* LiCl (lithium chloride) (#216): PBE mean clamped-ion dielectric constant 2.448, isotropically averaged refractive index n(λ → ∞) 1.565, Δn (ne − no) 0.000; vs measured: LiCl (Fm-3m): electronic permittivity 2.75, refractive index 1.662 (at 589.3 nm, immersion method)
* 8H-SiC (P63mc), +3% biaxial strain in the (0001) plane: r2SCAN mean clamped-ion dielectric constant 6.756; vs measured: unstrained SiC (3C, F-43m): electronic permittivity 6.52 (index squared extrapolated to zero photon energy, refractive index extrapolation)
* AlAs (aluminium arsenide), P = 2 GPa: PBEsol mean clamped-ion dielectric constant 9.419; vs measured: AlAs (F-43m) at ambient pressure: electronic permittivity 8.16 (300 K)
* SnGeO4 (#65): PBE (remark: doubtful) mean clamped-ion dielectric constant 4.905, isotropically averaged refractive index n(λ → ∞) 2.215
* zinc-blende GaN (F-43m), +2.4% biaxial strain in the (001) plane, other dimensions held: LDA mean clamped-ion dielectric constant 6.236; vs measured: unstrained GaN (zinc blende, F-43m): electronic permittivity 5.35 (single crystal, 300 K)
* cubic cadmium monosulfide (#216): LDA (remark: doubtful) mean clamped-ion dielectric constant 6.990; vs measured: electronic permittivity 5.27 (zincblende)
* h-ScN (P63/mmc): PBEsol (remark: doubtful) mean clamped-ion dielectric constant 8.320, isotropically averaged refractive index n(λ → ∞) 2.885; vs measured: ScN (Fm-3m): electronic permittivity 8.3 (film, spectroscopic ellipsometry), refractive index 2.46
* Cs2AgBiBr6 (Fm-3m), -1.5% uniaxial strain along [111]: PBEsol mean clamped-ion dielectric constant 5.495, isotropically averaged refractive index n(λ → ∞) 2.344, Δn (ne − no) -0.004
* Zn2STe (P-4m2), -1% biaxial strain in the (001) plane: PBE (remark: doubtful) mean clamped-ion dielectric constant 7.709
* cubic strontium hafnium oxide: PBE mean clamped-ion dielectric constant 4.362, isotropically averaged refractive index n(λ → ∞) 2.088, Δn (ne − no) 0.000, min. optical phonon freq. at Γ (imag. as negative) -40.57 cm⁻¹
* InGa2P3 (#156), (0001) in-plane biaxial strain of +0.5%: PBEsol (remark: doubtful) mean clamped-ion dielectric constant 11.24, isotropically averaged refractive index n(λ → ∞) 3.353
* BN (F-43m), at 3 GPa: r2SCAN+D3(BJ) mean clamped-ion dielectric constant 4.440, isotropically averaged refractive index n(λ → ∞) 2.107, Δn (ne − no) 0.000; vs measured: BN (F-43m) at ambient pressure: electronic permittivity 4.5; BN (hexagonal layered (hBN), P63/mmc) at ambient pressure: size of the birefringence 0.9 (single crystal, at 250 nm, optically negative, imaging spectroscopic ellipsometry); BN (zinc blende, F-43m) at ambient pressure: refractive index 2.1 (300 K, infrared)
* caesium silver antimony chloride double perovskite, (001) in-plane biaxial strain of +3%: PBEsol mean clamped-ion dielectric constant 4.632, isotropically averaged refractive index n(λ → ∞) 2.152, Δn (ne − no) 0.093
* cubic SrTiO3 (Pm-3m): PBE mean clamped-ion dielectric constant 6.233; vs measured: electronic permittivity 5.2 (perovskite)
* MgO (magnesium monoxide), (111) in-plane biaxial strain of +3%: PBE mean clamped-ion dielectric constant 3.314, isotropically averaged refractive index n(λ → ∞) 1.821, Δn (ne − no) -0.017; vs measured: unstrained MgO (Fm-3m): refractive index 1.7 (at 2200 nm, 298 K); unstrained MgO (NaCl type, Fm-3m): electronic permittivity 2.95 (infrared reflectivity oscillator fit)
* In2AlP2As (#8), uniaxial [010] strain of +2%: PBEsol (remark: doubtful) mean clamped-ion dielectric constant 11.20, isotropically averaged refractive index n(λ → ∞) 3.347
* zinc-blende germanium carbide: LDA mean clamped-ion dielectric constant 7.900, isotropically averaged refractive index n(λ → ∞) 2.811, Δn (ne − no) 0.000
* WMoSe2Te2 (#187), (0001) in-plane biaxial strain of -0.75%: PBE+D3(BJ) (remark: doubtful) mean clamped-ion dielectric constant 16.80
* zinc-blende aluminium nitride: RPBE+D4 mean clamped-ion dielectric constant 4.583, isotropically averaged refractive index n(λ → ∞) 2.141, Δn (ne − no) 0.000; vs measured: electronic permittivity 4.2 (zinc blende); AlN (phase not stated): refractive index 2.2 (visible light)
* MgZnTe2 (#160): PBEsol (remark: doubtful) mean clamped-ion dielectric constant 7.287, isotropically averaged refractive index n(λ → ∞) 2.700
* CdGeO3 (cadmium metagermanate) (#167), (0001) in-plane biaxial strain of +2%: PBEsol (remark: doubtful) mean clamped-ion dielectric constant 5.532, isotropically averaged refractive index n(λ → ∞) 2.352
* AlGaPAs (Pmc21), at 1.5 GPa: PBEsol (remark: doubtful) mean clamped-ion dielectric constant 10.16, isotropically averaged refractive index n(λ → ∞) 3.188
* MgZnPI (#156), P = 4 GPa: PBEsol (remark: doubtful) mean clamped-ion dielectric constant 6.866, isotropically averaged refractive index n(λ → ∞) 2.620
* ZnTe (zinc telluride), (001) in-plane biaxial strain of +1%: PBE (remark: doubtful) mean clamped-ion dielectric constant 9.194, isotropically averaged refractive index n(λ → ∞) 3.032; vs measured: unstrained ZnTe (F-43m): electronic permittivity 7.28; unstrained ZnTe (cubic, F-43m): refractive index 2.684 (at 10000 nm)
* TiSiO4 (titanium orthosilicate) (#65): LDA (remark: doubtful) mean clamped-ion dielectric constant 5.727, isotropically averaged refractive index n(λ → ∞) 2.393
* CsRbGe2Cl6 (#6): PBEsol mean clamped-ion dielectric constant 3.068, isotropically averaged refractive index n(λ → ∞) 1.752
* wurtzite aluminium antimonide, (11-20) in-plane biaxial strain of +1%: PBEsol (remark: doubtful) mean clamped-ion dielectric constant 11.83; vs measured: unstrained AlSb (F-43m): electronic permittivity 10 (300 K)
* NbSe2Br2 (C2/m), +3.6% biaxial strain in the (001) plane: PBE+D3(BJ) (remark: doubtful) mean clamped-ion dielectric constant 7.164, isotropically averaged refractive index n(λ → ∞) 2.676
* cristobalite-type boron orthophosphate (#82), uniaxial [110] strain of -1%: RPBE mean clamped-ion dielectric constant 2.588, isotropically averaged refractive index n(λ → ∞) 1.609; vs measured: unstrained BPO4 (high-cristobalite type, I-4): refractive index 1.597 (at 589 nm, mean index); unstrained BPO4 (tetragonal I-4): electronic permittivity 2.7 (single crystal, in the basal plane, 300 K, FTIR reflectivity)
* chalcopyrite zinc silicon diarsenide (#122), (100) in-plane biaxial strain of -1%: PBEsol (remark: doubtful) mean clamped-ion dielectric constant 12.93, isotropically averaged refractive index n(λ → ∞) 3.595; vs measured: unstrained ZnSiAs2 (I-42d): electronic permittivity 10.475 (along c), refractive index 3.1 (experimental value quoted from a compilation)
* portlandite CaH2O2, (0001) in-plane biaxial strain of +1.5%: LDA mean clamped-ion dielectric constant 2.788, isotropically averaged refractive index n(λ → ∞) 1.670, Δn (ne − no) -0.082; vs measured: unstrained CaH2O2 (P-3m1): refractive index 1.574 (at 589 nm); unstrained CaH2O2 (portlandite, P-3m1): size of the birefringence 0.029 (optically negative)
* SnGe2Si3N8 (C2/m), +1.2% uniaxial strain along [100]: PBEsol (remark: doubtful) mean clamped-ion dielectric constant 6.320